Simulation summary

Ni2LiP2 (I4/mmm) | PET-OMAD-S (machine-learned potential) | average volume per atom: 13 Å3/atom [observed: volume 13.04 Å³/atom (diffraction)]
In3TeS2 (C2/m) | PBEsol+D3(BJ) | average volume per atom: 28 Å3/atom
CaRaSe2 (R-3m) | DFT-r2SCAN | average volume per atom: 33 Å3/atom
AcCsSeTe (R3m), uniaxial strain ε = -0.8% along [0001] | DFT-r2SCAN | strain energy per atom: 0.291 meV/atom | uniaxial stress (tension positive): -0.275 GPa
Be3Hg2S4Se (R3m) | DFT-r2SCAN | average volume per atom: 19 Å3/atom
Cd2Pt4Y3Ca (C2) | r2SCAN+SOC | mean density of states in a window of roughly ±0.4 eV centred on E_F: 0.521 states/eV per atom
CuNi7 (Fm-3m), fixed Ni7Ag cell | OFR2 | mean density of states in a window of roughly ±0.2 eV centred on E_F: 1.326 states/eV per atom | DOS spin polarization near E_F: -74.18 % | largest single-site spin moment (m_max): 0.634 μ_B
GaRuV (I4mm) | DFT-PBEsol | average volume per atom: 13 Å3/atom
BeO (P42/mnm) | DFT-HSE06 | calculated E_g (direct): 9.192 eV [observed: BeO (wurtzite, P63mc): band gap 10.6 eV]
ordered KYSe0.5S1.5 (Cm) | DFT-r2SCAN | ρ_calc: 3.306 g cm⁻³ | mean NN distance: 2.899 angstrom | a: 16.80 angstrom | lattice parameter b: 4.047 angstrom | lattice parameter c: 7.008 angstrom | ∠(a, c) of the conventional cell: 114.6 degrees
RhRuCaAs2 (I-4m2) | DFT-PBEsol | a: 4.090 angstrom | lattice parameter c: 10.54 angstrom | ρ_calc: 7.419 g cm⁻³ | mean NN distance: 2.576 angstrom
Al2Co3V (P4/mmm), +2.4% [001] uniaxial strain, lateral dimensions fixed | DFT (LDA) | mean density of states in a window of roughly ±0.2 eV centred on E_F: 1.186 states/eV per atom | DOS spin polarization near E_F: 4.69 % | largest single-site spin moment (m_max): 0.297 μ_B
Ta2Ge3 (I4/mmm) | optPBE-vdW | mean density of states in a window of roughly ±0.2 eV centred on E_F: 0.480 states/eV per atom
wurtsalt ZrZnN2, +1.5% equibiaxial strain in (0001) | HSE06+BSE | n at 589 nm including e–h interaction: 3.056
wolframite-type ScTaO4 (P2/c), +1.5% biaxial strain in the (010) plane, other dimensions held | HSE12s | calculated bandgap energy: 6.0 eV
RbNa2H3 (Immm) | DFT-HSE06 | calculated bandgap energy: 4.0 eV
Sc2PN (P4/mmm), at a pressure of 4.5 GPa | rVV10 | average volume per atom: 15 Å3/atom
Cu2PdFe (P4mm), +2% [100] uniaxial strain, lateral dimensions fixed | DFT-PBEsol | magnetic moment per atom: 0.7 μB/atom
ZnZr4Hf (P4/mmm) | DFT-PBEsol | average volume per atom: 21 Å3/atom
A15 Nb3Si (Pm-3n), +1% [110] uniaxial strain, lateral dimensions fixed | DFT-r2SCAN | calculated bandgap energy: 0.0 eV [observed: unstrained Nb3Si (A15, Pm-3n): band gap 0 eV (a metal, no gap)]
MoSi2-type PdTi2 (I4/mmm), +1.5% equibiaxial strain in (110) | DFT-HSE06 | wavenumber of the lowest-lying optical phonon at the Brillouin zone centre (negative if imaginary): 137.6 cm-1
RhGe2 (I4/mcm) | DFT-PBEsol | compression modulus: 157 GPa
Ru2LaSb2 (I4/mmm) | DFT-r2SCAN | average volume per atom: 22 Å3/atom
CsIn4Br5 (I4/m) | DFT-PBEsol | electron effective mass m*: 0.51 m_e
ordered Sn0.5Ge2.5C (R3m), -1.5% equibiaxial strain in (0001) | DFT-r2SCAN | a: 3.677 angstrom | lattice parameter c: 37.45 angstrom | ρ_calc: 5.748 g cm⁻³ | mean NN distance: 2.119 angstrom | shortest C nearest-neighbour distance: 1.546 angstrom | distance from carbon to the furthest atom in its first coordination sphere: 1.546 angstrom
Al2ZnAuLa (I-4m2) | SOGGA | mean density of states in a window of roughly ±0.2 eV centred on E_F: 0.403 states/eV per atom
AlGa2YAs4 (I-42m) | DFT-PBEsol | electron effective mass m*: 0.11 m_e
NbZr2HfN4 (Pmmm) | SevenNet-l3i5 (machine-learned potential) | average volume per atom: 12 Å3/atom
Ta2HfS5Se (P3m1) | DFT (LDA) | average volume per atom: 19 Å3/atom
Zn2SnSeS3 (Cm) | r2SCAN+SOC | formation enthalpy: -0.7 eV/atom
ordered HgS0.25Se0.5Te0.25 (P-4m2), fixed Cd4SSe2Te cell | DFT-HSE06 (remark: doubtful: the k-mesh, or the interpolation on it, may be too coarse) | calculated E_g (direct): 0.157 eV
Ge2S3 (R-3), +2% [0001] uniaxial strain, lateral dimensions fixed | r2SCAN+rVV10 | mean NN distance: 2.404 angstrom | shortest S nearest-neighbour distance: 2.395 angstrom | distance from sulfur to the furthest atom in its first coordination sphere: 2.438 angstrom